DFT results

According to r2SCAN, Pd₃Cu₃Sn₂ (#47) (remark: without LO-TO splitting) has a maximum zone-center phonon frequency (no LO-TO splitting) of 199 1/cm.
At the PBEsol level, CdHg2ZnTe4 (P-4m2) (remark: without LO-TO splitting) shows a maximum zone-center phonon frequency (no LO-TO splitting) of 172 1/cm.
At the LDA level, Fe₂Ir₄Au₃ (#12) (remark: doubtful: it includes the strain energy of another functional's geometry) shows a ΔE_f of 0.28 eV atom⁻¹.
According to HSE06, IrSbTe (#31) has an optical absorption threshold at 10 per micron of 1.945 eV, a reflectance R at λ = 589 nm of 46.52 %, a n(589 nm) of 5.171, an Im(ñ) at 589 nm of 0.771, a n(193 nm) of 1.755 and an Im(ñ) at 193 nm of 2.482.
At the rMGGAC level, HgInAsSe (#160) (remark: doubtful: the run may have ended in a false, metastable or unconverged electronic or spin state) shows a calculated VBM–CBM gap of 0.67 eV.
At the PBEsol level, Ca2ScBiO6 (Fm-3m) shows a ΔE_f of -2.32 eV atom⁻¹.
At the HISS level, Sr₂AsBr (#166) shows a compression modulus of 30 GPa.
At the SCAN+rVV10 level, hexagonal diplatinum silicide shows a density of states N(E) averaged over approximately E_F ± 0.2 eV of 0.199 states/eV per atom.
At the PET-OMat-S (machine-learned potential) level, Cs₂NaSbO₄ (#82) (under an applied pressure of 1.5 GPa) shows a volume per atom of 21.7 Å³/atom.
At the PBEsol+SOC level, ScAlBr₆ (#225) (same cell size and shape as ScGaBr₆) shows a conduction-band effective mass of 0.49 mₑ.
At the PET-OMat-S (machine-learned potential) level, Al₈N₄P₂SbAs (#8) shows a ΔE_f of -0.65 eV atom⁻¹.
At the PET-MAD-S 1.6 (machine-learned potential) level, IrMoO₅ (#51) (remark: without LO-TO splitting) shows a maximum zone-center phonon frequency (no LO-TO splitting) of 826 1/cm.
At the N12 level, NdNiBi (F-43m) shows a net magnetic moment μ of 1.07 Bohr magnetons per atom.
According to PET-OMAD-S (machine-learned potential), HfZrTaSe₆ (#146) (remark: doubtful: it includes the strain energy of another functional's geometry) has a ΔE_f of -1.14 eV atom⁻¹.
According to PBEsol, Ta4Co3Ni (Amm2) has a mass per unit volume of 14.38 g/cm^3, a nearest-neighbor distance averaged over all atoms of 2.530 angstrom, an a-axis length of 4.158 angstrom, a b of 2.869 angstrom, a c of 18.57 angstrom and an average first-shell bond length around the Ta site of 2.688 angstrom.
At the PBEsol level, KLaTe₄ (#125) (remark: doubtful: the gap is so narrow that the bands may be inverted) shows a hole effective mass m_h* harmonically averaged over directions of 0.436 mₑ.
According to PBEsol, Zr₆IrSb₂ (#189) (-1.2% (0001) biaxial strain) has a density of states N(E) averaged over approximately E_F ± 0.2 eV of 0.849 states/eV per atom, an E(ε) − E(0) of 4.556 meV/atom and a direction-averaged in-plane stress σ_ip (positive for tension) of -2.759 GPa.
According to HSE06@PBE, GaAl4B3P8 (Cm) has a calculated lowest direct band-gap energy E_dir of 1.658 eV.
At the r²SCAN+rVV10 level, HfSnMnN (Cmcm) shows a ΔE_f of -0.03 eV atom⁻¹.
At the MACE-MPA-0 (machine-learned potential) level, Ba4Hf3O10 (I4/mmm) (remark: without LO-TO splitting) shows a maximum zone-center phonon frequency (no LO-TO splitting) of 702 1/cm.
At the AM05 level, VMn₂Ge (#123) (+1.2% (100) biaxial strain) shows a calculated VBM–CBM gap of 0.00 eV.
When InAs (F-43m) is measured, the formation enthalpy is -0.304 eV/atom (298 K). According to PET-MAD-S 1.6 (machine-learned potential), InAs (indium monoarsenide) (#63) (remark: doubtful) has a ΔE_f of -0.13 eV atom⁻¹.
At the PBE0@PBE level, W₄S₂Se₅Te (#156) shows a calculated lowest direct band-gap energy E_dir of 1.527 eV.
At the r2SCAN level, Fr3HCl2 (P-3m1) shows a compression modulus of 11 GPa.
At the rev-vdW-DF2 level, Mo₂SSe₃ (#8) shows a calculated VBM–CBM gap of 0.77 eV.
According to r²SCAN+D3(BJ), CBr₃F₃Ge (#12) (under an applied pressure of 1 GPa) has a hole effective mass m_h* harmonically averaged over directions of 1.734 mₑ.
At the LDA level, C₄N₅S₃ (#2) ([010] axis strained by +2%, remaining dimensions unchanged) shows a calculated VBM–CBM gap of 0.00 eV.
Measurements on Ca2RuO4 (Pbca) find an ordered moment of 1.3 μB (for Ru, by neutron diffraction, on a powder). At the MN15-L level, Ca2RuO4 (Cmce) (at 8 GPa) shows a density of states N(E) averaged over approximately E_F ± 0.4 eV of 0.182 states/eV per atom, a spin polarisation in the vicinity of the Fermi level of -74.97 % and a highest spin moment of any atom of 1.540 μB.
At the HISS level, UCo₅Si₃ (#123) (+0.75% (001) biaxial strain) shows a calculated VBM–CBM gap of 0.00 eV.
According to r2SCAN, NiMoF₆ (#148) has a c33 of 100.0 GPa, a c44 of 47.76 GPa, a highest spin moment of any atom of 1.732 μB, a Poisson's ratio (Voigt–Reuss–Hill average) of 0.174, a speed of sound (longitudinal, polycrystalline) of 4.106 km/s and a transverse acoustic velocity v_T in polycrystalline form of 2.580 km/s.
At the r2SCAN level, Cs₃NaO₈ (#12) shows a frequency of the lowest Γ-point optical mode (negative values denote imaginary frequencies) of 37.19 1/cm.
In the lab, ZrO2 (phase not stated) shows a band gap of 5.7 eV (approximate). At the HSE06 level, anatase-type zirconium oxide shows a calculated VBM–CBM gap of 5.58 eV.